{"formula": "Co3IrSi8", "sg": "R-3m", "case": "at 4 GPa", "xc": "LDA", "DOS within ~0.4 eV of EF [states/eV per atom]": 0.331}
{"formula": "SnGeO4", "sg": "Cmmm", "case": "+0.8% uniaxial strain along [100]", "xc": "PBE", "softest optical mode frequency at q = 0 (negative if unstable) [1/cm]": 123.1}
{"formula": "MgLiF3", "sg": "Cmcm", "xc": "PET-MAD-S 1.6 (machine-learned potential)", "formation energy [eV/atom]": -3.51}
{"formula": "NiFe2Ru", "sg": "P4/mmm", "xc": "SevenNet-0 (machine-learned potential)", "softest optical mode frequency at q = 0 (negative if unstable) [1/cm]": 155.9}
{"formula": "cubic double perovskite WMgBa2O6", "case": "+0.8% biaxial strain in the (001) plane", "xc": "optB88-vdW", "strain energy per atom [meV/atom]": 1.212, "mean in-plane stress σ∥ (positive = tensile) [GPa]": 1.766}
{"formula": "ZrHfSiGe", "sg": "Pmm2", "xc": "PET-OMAD-S (machine-learned potential)", "remark": "without LO-TO splitting", "highest Γ-point phonon frequency [1/cm]": 340}
{"formula": "GeP", "case": "sheet", "xc": "PBEsol", "ionization energy [eV]": 5.64}
{"formula": "Li3SbO4", "sg": "I4/mmm", "observed": "Li3SbO4 (P2/c): volume = 9.49 Å³/atom (293 K, diffraction)", "xc": "PBEsol", "volume [A^3/atom]": 9.2}
{"formula": "HfGeSi2O8", "sg": "Pm", "xc": "SevenNet-0 (machine-learned potential)", "softest optical mode frequency at q = 0 (negative if unstable) [1/cm]": 111.4}
{"formula": "VTi3O8", "sg": "C222", "case": "-2% uniaxial strain along [100]", "xc": "PBE", "net magnetization [μ_B/atom]": 0.08}
{"formula": "Bi5SbTe6", "sg": "P3m1", "xc": "GFN1-xTB (tight binding)", "softest optical mode frequency at q = 0 (negative if unstable) [1/cm]": 15.18}
{"formula": "SnZrSe4", "sg": "P-3m1", "xc": "HSE06@PBE", "computed E_gap [eV]": 1.08}
{"formula": "Co5Pd", "sg": "P-6m2", "case": "+2.4% biaxial strain in the (11-20) plane", "xc": "LDA", "net magnetization [μ_B/atom]": 1.43}
{"formula": "O3-type CrNaS2", "case": "-3% biaxial strain in the (0001) plane", "observed": "unstrained CrNaS2 (R-3m): volume = 17.77 Å³/atom (300 K, diffraction)", "xc": "r2SCAN", "volume [A^3/atom]": 17.2}
{"formula": "NiCoO2", "sg": "R-3m", "case": "-2.4% biaxial strain in the (0001) plane", "xc": "rigid-ion Morse (force field)", "volume [A^3/atom]": 9.1}
{"formula": "Ba3ZrTi2O9", "sg": "P4/mmm", "case": "-1% biaxial strain in the (001) plane", "xc": "PET-MAD-S 1.6 (machine-learned potential)", "strain energy per atom [meV/atom]": 2.938, "mean in-plane stress σ∥ (positive = tensile) [GPa]": -3.566}